rock-salt calcium oxide, under an applied pressure of 12 GPa by GW (G₀W₀@LDA) -> theoretical direct gap E_g,dir 6.524 eV; vs expt.: CaO (NaCl type, Fm-3m) at ambient pressure: smallest direct gap 6.88 eV (single crystal, 2 K, direct gap at X point)
ordered PbZr0.5Ti0.5O3 (space group No. 123) by BLYP -> hole conductivity effective mass (directional harmonic mean) 0.505 mₑ
In2 Li3 (space group No. 166) by PBE -> lattice parameter a 4.766 Å, lattice parameter c 14.65 Å, volumetric mass density 4.330 g/cc, average nearest-neighbor distance ⟨d_NN⟩ 2.853 Å; vs expt.: a = 4.748, c = 14.74 Å (diffraction)
ordered Ga0.6Al0.4P0.4Sb0.6 (space group No. 8) by PET-OMat-S (machine-learned potential) -> ΔE_f -0.25 eV per atom